First-principles data

Task: estimate the AM05 result for Cr3Si-type Nb3Al.
Answer: lattice constant a 5.138 Å
As measured, it has a = 5.182 Å (polycrystal, X-ray diffraction).